Relaxed structures from a DFT study of wurtzite CdSe (P63mc) with Br on 2.78% of the Se sites (4.9×10²⁰ cm⁻³); periodic array of neutral dopants, at the undoped r2SCAN+rVV10 lattice

They can include metastable forms, forms that only their symmetry keeps from distorting, and reference structures, such as a clean host or a free molecule. Many lattices were held, and may come from another functional.

A doped cell (1 Br, 36 Cd and 35 Se atoms), relaxed in r2SCAN on the undoped crystal's lattice:
72
Lattice="6.4744 -11.2141 0 -6.4744 -11.2141 0 0 0 -14.0861" pbc="T T T"
Cd 0.001 -12.461 -14.076
Se -2.187 -16.209 -11.459
Se 2.189 -16.207 -11.459
Se -4.339 -12.483 -11.458
Se 4.34 -12.481 -11.458
Se -2.149 -8.693 -11.459
Se 2.152 -8.693 -11.459
Br 0.003 -19.936 -11.444
Se 0.001 -12.461 -11.436
Se 0 -4.985 -11.447
Cd -2.162 -13.711 -10.577
Cd 2.165 -13.708 -10.578
Cd 0.002 -9.964 -10.577
Cd 0.001 -17.225 -10.489
Cd -4.123 -10.08 -10.489
Cd 4.127 -10.077 -10.489
Cd -2.137 -6.219 -10.522
Cd 2.137 -6.219 -10.522
Cd 0 -2.519 -10.522
Se 0 -17.452 -7.895
Se -2.156 -13.707 -7.935
Se 2.158 -13.707 -7.935
Se -4.322 -9.966 -7.895
Se 0.002 -9.971 -7.935
Se 4.324 -9.964 -7.895
Se -2.161 -6.234 -7.896
Se 2.16 -6.232 -7.897
Se 0 -2.49 -7.896
Cd 0.001 -12.461 -7.052
Cd 0.001 -19.936 -7.002
Cd -2.163 -16.186 -7.03
Cd 2.164 -16.184 -7.029
Cd -4.305 -12.474 -7.031
Cd 4.306 -12.472 -7.03
Cd -2.142 -8.727 -7.031
Cd 2.144 -8.725 -7.032
Cd -0.002 -4.985 -7.034
Se 0.002 -19.935 -4.364
Se -2.157 -16.194 -4.392
Se 2.158 -16.194 -4.392
Se -4.314 -12.46 -4.392
Se 0.001 -12.46 -4.411
Se 4.314 -12.459 -4.392
Se -2.154 -8.725 -4.392
Se 2.158 -8.724 -4.393
Se -0.001 -4.984 -4.396
Cd 0 -17.428 -3.521
Cd -2.151 -13.701 -3.527
Cd 2.153 -13.701 -3.528
Cd -4.302 -9.975 -3.523
Cd 0.003 -9.976 -3.528
Cd 4.306 -9.973 -3.521
Cd -2.157 -6.229 -3.536
Cd 2.156 -6.228 -3.537
Cd -0.001 -2.494 -3.536
Se 0 -17.414 -0.861
Se -2.149 -13.702 -0.881
Se 2.15 -13.702 -0.881
Se -4.289 -9.983 -0.861
Se 0.002 -9.978 -0.882
Se 4.29 -9.983 -0.861
Se -2.152 -6.227 -0.89
Se 2.15 -6.225 -0.891
Se 0 -2.499 -0.89
Cd 0.001 -19.936 -0.238
Cd -2.183 -16.188 -0.022
Cd 2.183 -16.187 -0.022
Cd -4.318 -12.488 -0.022
Cd 4.319 -12.487 -0.021
Cd -2.133 -8.707 -0.022
Cd 2.137 -8.704 -0.023
Cd -0.002 -4.983 -0.008
